1. GaBNAs (P-6m2), on the lattice of GaBNP: PBE+D3(BJ) calculated band gap 0.55 eV
2. MgSe2Zn (#156): GLLB-SC calculated band gap 2.94 eV
3. SSe3SnZr, 2D form, +3.6% uniaxial strain along a shortest lattice vector: HSE03 (remark: doubtful: so small a gap may close between the k-points) calculated band gap 0.10 eV
4. monoclinic C5Nb6 (#12), -1.2% biaxial strain in the (001) plane: DFT-PBEsol calculated band gap 0.00 eV; vs expt.: unstrained C5Nb6 (phase not stated): band gap = 0 eV (a metal, no gap)
5. CrMoN2 (#123): hybrid DFT (HSE06) (remark: doubtful) calculated band gap 0.00 eV
6. Au2O4Zn (#141): hybrid DFT (HSE06) calculated band gap 2.52 eV
7. Br4FLi5 (#139): DFT-PBEsol calculated band gap 3.73 eV
8. Ge2SSe (#38): HSE03 calculated band gap 0.71 eV; vs expt.: Ge2SSe (alloy, Pnma): band gap = 1.28 eV (optical absorption)
9. Ag2S (#63), -0.8% biaxial strain in the (001) plane: HSE06@PBE calculated band gap 2.18 eV; vs expt.: unstrained Ag2S (monoclinic phase I (distorted anti-PbCl2 type), P21/c): band gap = 0.9 eV (synchrotron IR transmission)
10. rutile-type ZrO2 (P42/mnm), +2.4% biaxial strain in the (100) plane: HSE06@PBE calculated band gap 5.37 eV; vs expt.: ZrO2 (phase not stated): band gap = 5.8 eV (gate oxide)
11. CdS5SeZn5 (#156), +1% biaxial strain in the (11-20) plane: HSE06@PBE calculated band gap 2.08 eV
12. GeBi2SeTe3 (R3m): hybrid DFT (HSE06) (remark: doubtful: the step to a band edge, which was taken from another method's bands, may not hold here) calculated band gap 0.40 eV
13. wurtzite ClLi, +3% shear strain between [0001] and [11-20]: DFT-PBEsol calculated band gap 5.83 eV; vs expt.: unstrained ClLi (Fm-3m): band gap = 9.4 eV
14. Al3GaN4 (#6), +1.2% shear strain between [100] and [010]: HSE06+D3(BJ)-ATM calculated band gap 4.89 eV; vs expt.: Al3GaN4 (alloy, P63mc): band gap = 5.2 eV (film, doped, 295 K, photoluminescence)
15. Ga2InO6Sc (#146), +0.75% biaxial strain in the (0001) plane: PBE0 calculated band gap 5.10 eV
16. Cd3O4Zn (#215): PBE+D3(BJ) calculated band gap 0.00 eV; vs expt.: Cd3O4Zn (alloy, Fm-3m): optical gap = 2.8 eV
17. C5Hf2MoNb2 (#166): DFT-PBE calculated band gap 0.00 eV
18. rock-salt InN (#225), on the lattice of HfN: DFT (r2SCAN) calculated band gap 1.05 eV; vs expt.: unstrained InN (P63mc): band gap = 0.7 eV (300 K, direct)
19. AlCo2Mo (#123): DFT (r2SCAN) calculated band gap 0.00 eV
20. C-type La2O3: PBE+D3 calculated band gap 3.53 eV; vs expt.: La2O3 (C-form, Ia-3): optical gap = 5.6 eV (film, onset of strong absorption, UV absorption edge)
21. Cd3MgO8Zn4 (#156): HSE06@PBE calculated band gap 1.92 eV
22. Al6Au4Rb (#187), on the lattice of RbAu4In6: DFT-PBEsol calculated band gap 0.00 eV
23. ZrTiO4 (Cmmm): r2SCAN+rVV10 calculated band gap 2.48 eV; vs expt.: ZrTiO4 (alloy, Pbcn): band gap = 3.65 eV (diffuse reflectance at room temperature)
24. PbSe2Zn (#140): MS2 calculated band gap 0.00 eV
25. C40 CrSi2 (#180): GW (G₀W₀@PBE) calculated band gap 0.50 eV; vs expt.: band gap = 0.35 eV (C40 hexagonal, indirect)
26. BaMg2P2 (#164), +1.2% biaxial strain in the (10-10) plane: GW (G₀W₀@LDA) calculated band gap 1.86 eV
27. α-SnSe (Pnma): RPBE calculated band gap 0.59 eV; vs expt.: band gap = 0.9 eV (orthorhombic GeS type)
28. HfO2 (#29): PBE0@PBE calculated band gap 6.97 eV; vs expt.: HfO2 (amorphous): band gap = 5.7 eV (electron energy loss spectroscopy)
29. WMoSTe3 (Pmc21), +1% biaxial strain in the (001) plane: HSE06@PBE (remark: doubtful: the step to a band edge, which was taken from another method's bands, may not hold here) calculated band gap 0.93 eV
30. Si3Sn (#115): hybrid DFT (HSE06) calculated band gap 0.78 eV
31. MgO4Sn2Zn (#129), at 2 GPa: HSEsol calculated band gap 1.84 eV
32. O6PbSnTi2 (#123): hybrid DFT (HSE06) calculated band gap 2.30 eV